DFT (r2SCAN) predicts that WMoP2Sb2 (space group No. 8) has a calculated bandgap of 0.0 eV.
DFT-PBEsol predicts that Cd2Sn2SSe2Te (space group No. 25) (4:4 superlattice) has a formation energy of -0.4 eV/atom.
PBE+D3(BJ) predicts that SnGeS3Se (space group No. 156) (2:2 superlattice) has a formation energy of -0.4 eV/atom.
rev-vdW-DF2 predicts that a sheet of WTe2 has an EA of 3.8 eV.
DFT (LDA) gives PdPtGeSi (space group No. 6) (1:1 superlattice) a density of electronic states g(E) within roughly 0.4 eV on either side of the Fermi level of 0.260 states/eV per atom.
DFT-PBE gives ScTaO4 (space group Cmmm) a density of 6.580 g/cm^3, a mean NN distance of 2.013 Å, a cell length a of 6.720 Å, a length of lattice vector b of 6.940 Å, a lattice parameter c of 3.137 Å and a mean separation ⟨d⟩ between tantalum and its 6 closest neighbors of 2.013 Å.
As measured, Pd (Fm-3m) has a volume of 14.71 Å³/atom (diffraction). vdW-DF-cx predicts that Pd (space group Fm-3m) has an atomic volume of 15 Å³ per atom.
hybrid DFT (HSE06) predicts that Pb4MnFeSe4Te2 (space group No. 156) (1:1 superlattice) has a highest spin moment of any atom of 4.468 Bohr magnetons.
Experiment gives AlSb (F-43m) a hole mass of 0.4 m_e (zincblende, 300 K). DFT-PBE gives AlSb an orientationally averaged effective hole mass (harmonic average) of 0.163 m₀.
rev-vdW-DF2 predicts that SnPtS4 (space group No. 12) has a formation energy of -0.5 eV/atom.
PBE+D3 predicts that zinc-blende AlP (space group F-43m) has an orientationally averaged effective hole mass (harmonic average) of 0.341 m₀.
rev-vdW-DF2 gives a 2D form of FeBr2 (180°-twisted bilayer, Br-on-Br stacking) a magnetic moment of 1.3 μ_B/atom.